First-principles data

cadmium tin oxide CdSn3O4 in #25, at 1.5 GPa by r2SCAN+D3(BJ) → a 3.728 angstrom, unit-cell edge length b 7.657 angstrom, lattice parameter c 4.555 angstrom, ρ 6.801 g/cm^3, average nearest-neighbor distance 2.163 angstrom, minimum first-shell distance around Cd 2.219 angstrom
Pb2SeTe in P3m1 by HSE06@PBE → theoretical band-gap energy 1.5 eV [experiment: PbSe0.5Te0.5 (alloy, Fm-3m): band gap = 0.3 eV (300 K, optical gap)]
NaVSe2 in R-3m by PBEsol → a 3.711 angstrom, lattice parameter c 20.43 angstrom, ρ 4.741 g/cm^3, average nearest-neighbor distance 2.651 angstrom [experiment: a = 3.735, c = 20.639 Å (type II, NaCrS2 type, 300 K, X-ray diffraction), density = 4.63 g/cm³ (type II, NaCrS2 type, 300 K, X-ray density, X-ray diffraction)]
cubic TiBaO3, +0.75% biaxial strain in the (110) plane by HSE06 → theoretical band-gap energy 3.0 eV [experiment: unstrained TiBaO3 (Pm-3m): band gap = 3.41 eV (thermal gap from high-temperature equilibrium conductivity (above 600 C), conductivity minimum vs PO2)]
ilmenite-type MgSiO3, +3% biaxial strain in the (0001) plane by PET-OMat-S (machine-learned potential) → atomic volume 10 Å^3/atom [experiment: unstrained MgSiO3 (R-3): volume = 8.75 Å³/atom (diffraction)]
MnFeNi6 in P4/mmm, +1.5% biaxial strain in the (001) plane by SevenNet-0 (machine-learned potential) → energy relative to the unstrained structure 2.645 meV atom⁻¹, mean in-plane normal stress in the tension-positive convention 2.453 GPa
hafnium titanium oxide HfTi2O6 in #5 by PBE → a 10.36 angstrom, unit-cell edge length b 5.794 angstrom, lattice parameter c 6.461 angstrom, ρ 3.171 g/cm^3, average nearest-neighbor distance 1.834 angstrom, lattice parameter β (conventional cell) 90.62 deg
Sn4S5Se3 in #160 by LDA → atomic volume 24 Å^3/atom
ZB InP by PBEsol → ρ 4.768 g/cm^3, average nearest-neighbor distance 2.545 angstrom, a 5.878 angstrom, mean distance d_avg of the 4 nearest atoms from the In site 2.545 angstrom [experiment: density = 4810 kg/m³ (zincblende, 298 K), a = 5.869 Å (zincblende, table headed low temperature)]
Zr2CoCuSn2 in P3m1 by PBE → atomic volume 19 Å^3/atom
niobium oxide Nb2O5 in #139 by HSE06 → theoretical minimum direct band gap 2.359 eV [experiment: Nb2O5 (orthorhombic, Pbam): band gap = 3.5 eV]
Si2GeO6 in #5 by PBE → effective mass of electrons 0.54 mₑ
cubic Mg2Ge, on the lattice of Mg2Si by HSE06 → theoretical minimum direct band gap 1.872 eV [experiment: unstrained Mg2Ge (Fm-3m): smallest direct gap = 1.64 eV]
SbGaP2 in #115 by PBEsol+D3 → N(E) within ~0.2 eV of EF 0.510 states/eV per atom, avg. Fermi velocity vF 5.627 10⁵ m/s
copper scandium gallium oxide Cu2Sc3GaO8 in #166, -3% biaxial strain in the (11-20) plane by HSE06 → net spin moment 0.1 μ_B/atom
HfO2 in P42/nmc by LDA → theoretical minimum direct band gap 4.545 eV [experiment: HfO2 (phase not stated): smallest direct gap = 5.9 eV]
luzonite-type Ga3InAs4 by MACE-MPA-0 (machine-learned potential) → calculated Vickers hardness (empirical relation) 3.826 GPa, polycrystalline P-wave velocity 4.198 km/s, polycrystalline transverse sound velocity 2.224 km/s, Debye temperature from elastic wave velocities 252.2 K
VOBrI, sheet by PBEsol → E_vac − E_VBM 5.6 eV
cubic CsPbF3 in Pm-3m by HSE06 → theoretical minimum direct band gap 3.791 eV
indium aluminum antimonide InAl4Sb5 in #8 by SCAN (remark: doubtful: it includes the strain energy of another functional's geometry) → heat of formation -0.2 eV per atom
LuYSe2F2 in #166, +1.6% biaxial strain in the (0001) plane, other dimensions held by MACE-MPA-0 (machine-learned potential) → energy relative to the unstrained structure 5.806 meV atom⁻¹, mean in-plane normal stress in the tension-positive convention 2.646 GPa
NiCu8Sb3 in I-4m2, +1% uniaxial strain along [001], other dimensions held by PBEsol → average nearest-neighbor distance 2.687 angstrom, minimum first-shell distance around Sb 2.656 angstrom, distance from Sb to its farthest first-shell neighbor 2.753 angstrom
PtSiCSn in P3m1 by r2SCAN (remark: doubtful: it includes the strain energy of another functional's geometry) → heat of formation 0.1 eV per atom
Ag3BO3 in #167, +0.75% biaxial strain in the (0001) plane by PBE → theoretical band-gap energy 1.0 eV
GeSe2 in #194 by LDA (remark: doubtful: it includes the strain energy of another functional's geometry) → heat of formation 0.0 eV per atom [experiment: GeSe2 (phase not stated): formation enthalpy = -93.2 kJ/mol (298.15 K)]
GeC in #194 by LDA (VWN) (remark: doubtful: the gap is so narrow that the bands may be crossed or inverted) → theoretical band-gap energy 0.1 eV
K2B4MnO9 in #5 by PBE+U → atomic volume 13 Å^3/atom
TiNbCu6 in Pmm2 by PET-OMAD-S (machine-learned potential) → lowest optical-branch frequency at the BZ center (negative for an imaginary mode) 95.72 cm-1
strontium magnesium oxide SrMgO2 in #166, at 4 GPa by PET-MAD-S 1.6 (machine-learned potential) → elastic tensor component C44 88.05 GPa
anatase TiO2 in I41/amd by PBE+U → atomic volume 12 Å^3/atom [experiment: volume = 11.37 Å³/atom (298 K, diffraction)]
Sn2GeSi in #115, at 4.5 GPa by PBEsol → lowest optical-branch frequency at the BZ center (negative for an imaginary mode) 41.61 cm-1
SnSi3O8 in #160 by rigid-ion Morse (force field) → atomic volume 20 Å^3/atom